Calculated properties

Cs₂AgVS₄ (Fddd, No. 70), based on the r²SCAN-rVV10 crystal structure
functional: G0W0@PBE
computed energy band gap: 2.94 eV

Cr₃Ir (Pm-3n, No. 223)
functional: MS2
remark: in its own antiferromagnetic order
magnetic moment per atom: 0.00 Bohr magnetons per atom

α-BiTaO₄
functional: r²SCAN, corrected for spin-orbit coupling
E_form: -2.35 eV atom⁻¹

Pt₂B (P6₃/mmc, No. 194)
functional: r2SCAN meta-GGA
E_form: -0.20 eV atom⁻¹

GdAgGe (P-62m, No. 189)
functional: PBE+D3
v_L: 4.19 km/s
S-wave velocity V_S: 2.41 km/s
Debye temperature (Θ_D): 290 K

CsCuS₆ (P-1, No. 2)
functional: DFT (PBEsol)
cell volume per atom: 24.9 Å^3/atom
experiment: volume 25.24 Å³/atom (diffraction)

CuHg(SeO₃)₂ (P2₁/c, No. 14)
functional: r²SCAN0
remark: in its own antiferromagnetic order
magnetic moment per atom: 0.00 Bohr magnetons per atom

Cr₂N (P-31m, No. 162)
functional: MACE-MPA-0 (a learned potential that was trained on PBE), at its own relaxed structure and not DFT's
E_form: -0.39 eV atom⁻¹
experiment: formation enthalpy -0.441 eV/atom (298 K)